Simulation summary

Formula  Space group  Case  Method  Remark  Result  experiment
HfNbRuZn  I4/mmm  -  PBEsol  -  density of states within about 0.2 eV of the Fermi level 0.737 states/eV per atom  -
CsNaCdO₂  C2/m  -  CAM-B3LYP  -  calculated band gap 5.64 eV  -
sodium thioarsenate  Pmn2₁  -  r2SCAN  -  lowest optical phonon at the zone centre (negative if imaginary) 38.10 cm⁻¹  -
SnPbGe₂Te₆  P312  +1% biaxial strain in the (0001) plane, other dimensions held  r2SCAN+rVV10  -  lowest optical phonon at the zone centre (negative if imaginary) 25.59 cm⁻¹  -
beta-nickel monoaluminide  -  -  PET-OMAD-S (machine-learned potential)  -  shear modulus (Hill average) 61.54 GPa; Young's modulus (Hill average) 163.1 GPa; elastic constant C11 187.7 GPa; elastic constant C12 139.6 GPa; elastic constant C44 113.2 GPa; Poisson's ratio (Hill average) 0.325  shear modulus 71.5 GPa (B2, 298 K), Young's modulus 184 GPa (293 K), C11 212 GPa, C12 135.4 GPa (single crystal), C44 112.1 GPa (single crystal), Poisson's ratio 0.313 (298 K)
1T-chromium disulfide  -  -  HSE12  -  largest spin moment on one atom 2.860 μB  -
Sr2MgCrO6  I4/m  -  HSE06  doubtful  volume 11.4 Å³/atom  -
SrCuAsF  P4/nmm  -  PBEsol  -  lowest optical phonon at the zone centre (negative if imaginary) 56.89 cm⁻¹  -
Fr2Cd2BrCl5  Amm2  -  LDA+U  -  mean electron mass 0.35 m_e  -
MgZn2AsClI2  Pm  -  r2SCAN+D3(BJ)  -  mean electronic relative permittivity 4.707; long-wavelength refractive index (mean over directions) 2.170  -
Pb3CdSe2Te2  R-3m  -  PBEsol  -  mean electron mass 0.15 m_e  -
Mg₃ZnTe₄  Cm  -  PBEsol  -  volume 32.0 Å³/atom  -
CsVCl₆  C2/m  -  PET-OMat-S (machine-learned potential)  without LO-TO splitting  top optical phonon 335 cm-1  -
WRuCoNi  Pmmm  -  r2SCAN+rVV10  -  net moment 0.28 μB/atom  -
rock-salt indium phosphide  Fm3̄m  -2.25% uniaxial strain along [111]  PET-OMat-S (machine-learned potential)  -  volume 21.0 Å³/atom  unstrained InP (F-43m): volume 25.41 Å³/atom (diffraction)
CsRbS  P6₃/mmc  -  PET-OMAD-S (machine-learned potential)  -  energy of formation -1.01 eV/atom  -
TaCoIr₂  I4̄m2  -  HSE12s  -  lowest optical phonon at the zone centre (negative if imaginary) 97.82 cm⁻¹  -
lead diselenide  I4/mcm  -  PET-MAD-S 1.6 (machine-learned potential)  -  volume 27.4 Å³/atom  -
SrAgSi  P6₃/mmc  -  PET-MAD-S 1.6 (machine-learned potential)  -  volume 25.1 Å³/atom  -
TiPdPb  F4̄3m  -  r2SCAN  -  density 9.717 g/cm³; mean distance to the nearest neighbour 2.717 Å; lattice constant a 6.275 Å; mean distance from the Pb site to its 4 nearest neighbours 2.717 Å  -
Ti4SiGe3  Cm  -  r2SCAN  -  density 5.803 g/cm³; mean distance to the nearest neighbour 2.528 Å; lattice constant a 7.182 Å; lattice constant b 7.322 Å; lattice constant c 5.088 Å; β of the conventional cell 110.6 °  -
CdHfN2  R-3m  +1.6% biaxial strain in the (0001) plane  r2SCAN  -  volume 12.9 Å³/atom  -
half-Heusler HfPdSn  F-43m  -  HSE06  -  calculated band gap 0.61 eV  -
Nb2CrFe  Fm-3m  -  WC  -  density of states within about 0.2 eV of the Fermi level 0.655 states/eV per atom  -